Measurements on GaTe (C2/m) find a band gap of 1.67 eV (nanostructure, 4 layers, room-temperature photoluminescence peak).
Q: What does DFT-LDA give for a sheet of gallium telluride in R3m, rhombohedral (2 layers thick)?
A: The calculated band gap is 0.77 eV.

Q: What does r2SCAN+rVV10 give for a sheet of In4Se3S in Pm (2 layers)?
A: The calculated band gap is 1.55 eV.

When bulk PbS (galena, Fm-3m) is measured, the band gap is 0.4 eV.
Q: What does PW91 give for the (110) face of galena (lead sulfide) in Fm-3m, cubic (10.6-Å-thick slab) (remark: doubtful: the gap is so narrow that the bands may be crossed or inverted)?
A: The calculated band gap is 0.06 eV.

Task: estimate the r2SCAN+D3(BJ) result for InGa3As2Sb2 (11-20) in P3m1, trigonal (10.7-Å-thick slab).
Answer: calculated band gap 0.89 eV